Sr₂SnS₃F₂ [Pnma, no. 62], structure from r2SCAN relaxation | G₀W₀@HSE06 | computed lowest direct bandgap: 4.18 eV
YBCO-124 (Ba2YCu4O8) | r2SCAN+D3 | E_f: -1.92 eV per atom
pyrite-type platinum diantimonide | revPBE+D3 | volume per atom: 22.2 Å³ per atom [observed: volume 22.28 Å³/atom (diffraction)]
lithium azide [C2/m, no. 12] | r2SCANh | unit cell dimension a: 5.533 angstrom | cell parameter along the b axis: 3.296 angstrom | lattice constant c: 4.838 angstrom | β: 105.07 deg [observed: a = 5.627, b = 3.319, c = 4.979 Å (on the paper's own axes)]
scheelite-type barium tungstate [I4₁/a, no. 88] | DFT-r2SCAN | atomisation energy per atom: 6.44 eV per atom
ferric selenite [P6₃/m, no. 176] | revPBE | spin moment at the Fe site: 3.68 μB
rock salt tantalum carbide | PBE0 | single-crystal elastic constant C33: 818 GPa | single-crystal elastic constant C44: 197 GPa | single-crystal elastic constant C66: 197 GPa [observed: C44 153 GPa (B1, single crystal, ultrasonics)]
AlO(OH) [Pmn21] | BEEF-vdW | orientation-averaged shear modulus G: 117 GPa | orientation-averaged Young's modulus: 271 GPa | Poisson's ratio (polycrystalline average): 0.158 | single-crystal elastic constant C11: 395 GPa | single-crystal elastic constant C12: 65.0 GPa | single-crystal elastic constant C13: 103 GPa [observed: shear modulus 145.2 GPa (single crystal, Brillouin scattering)]
Fe2CoGa [F-43m] | r2SCAN0 | volume per atom: 13.0 Å³ per atom [observed: Fe2CoGa (Fm-3m): volume 11.99 Å³/atom (diffraction)]
B2 cesium iodide | revPBE | orientation-averaged shear modulus G: 3.31 GPa | orientation-averaged Young's modulus: 8.56 GPa | Poisson's ratio (polycrystalline average): 0.295 | single-crystal elastic constant C11: 17.5 GPa | single-crystal elastic constant C12: 1.7 GPa | single-crystal elastic constant C13: 1.7 GPa [observed: shear modulus 7.1 GPa (cubic, 293 K, polycrystal average from single-crystal data), Young's modulus 18 GPa, Poisson's ratio 0.27 (cubic, 293 K, polycrystalline average calculated from single-crystal elastic data), C11 24.6 GPa (CsCl structure, 298 K, adiabatic), C12 6.61 GPa (CsCl type, single crystal, 298 K)]
A15 Nb3Al [Pm-3n] | DFT-PBEsol | E_f: -0.18 eV per atom [observed: formation enthalpy -77 kJ/mol (powder, 298 K, Knudsen effusion vapour pressure)]
cubic BAs [F-43m] | rVV10 | K_0: 126 GPa [observed: bulk modulus 148 GPa (cubic)]
CeCu2Si2 [I4/mmm] | DFT-PBEsol | E_f: -0.60 eV per atom
rutile ZnF2 [P42/mnm] | BEEF-vdW | volume per atom: 12.4 Å³ per atom [observed: volume 11.55 Å³/atom (diffraction)]
Ca12Al14O33 [I-4] | PBE+D3 | volume per atom: 14.6 Å³ per atom
Y5Si3 [P63/mcm] | r2SCANh | unit cell dimension a: 8.454 angstrom | lattice constant c: 6.394 angstrom [observed: a = 8.403, c = 6.303 Å (Mn5Si3 type)]
Ag₂VI₃O₁₁ [Pbca, no. 61] | r2SCAN+rVV10, corrected for spin-orbit coupling | E_f: -0.78 eV per atom
NdAlGe [I4₁md, no. 109] | vdW-DF-cx | E_f: -0.74 eV per atom
lithium nickel phosphate [Pnma, no. 62] | optB88-vdW (remark: in its own antiferromagnetic order) | magnetization M: 0.00 μ_B/atom
fcc calcium | r2SCAN+rVV10 | K_0: 18 GPa [observed: bulk modulus 18.4 GPa (0 K)]
alpha-beryllium bromide | r2SCAN+D3 | computed E_g: 5.95 eV
K₂EuSiSe₅ [P2₁/c, no. 14] | BLYP | magnetization M: 0.78 μ_B/atom
Mn3Sn [P63/mmc] | BLYP | volume per atom: 15.4 Å³ per atom [observed: volume 15.77 Å³/atom (diffraction)]
pyrochlore La2Hf2O7 [Fd-3m] | DFT-r2SCAN (remark: the highest polar mode's) | zone-center transverse-optic mode frequency ω_TO: 495 cm^-1
BaTi4O9 [Pmmn] | HSE06+D3 | volume per atom: 12.1 Å³ per atom
thallium vanadium sulfide [I4̄3m, no. 217] | revPBE+D3 | volume per atom: 26.1 Å³ per atom [observed: volume 26.41 Å³/atom (diffraction)]
Cs₂ZnGe₃S₈ [P2₁/c, no. 14], using the r2SCAN-rVV10 relaxed structure | r2SCANh (remark: it relaxed far from the starting structure) | computed lowest direct bandgap: 3.17 eV
Cu₂MnIn [Fm3̄m, no. 225] | r2SCAN+D4 | spin moment at the Mn site: 3.95 μB
thorium oxyselenide [P4/nmm, no. 129] | DFT-PBE | computed E_g: 0.80 eV [observed: band gap 1.65 eV (single crystal, single-crystal optical absorption)]
B2 HfCo | DFT-r2SCAN | magnetization M: 0.48 μ_B/atom
Cu2Sb-type dimanganese antimonide | RPBE | E_f: -0.01 eV per atom [observed: formation enthalpy -7.8 kcal/mol (298 K)]
rock salt calcium oxide [Fm3̄m, no. 225] | PBE0 | computed lowest direct bandgap: 6.48 eV [observed: smallest direct gap 6.88 eV (NaCl structure, 2 K, at X)]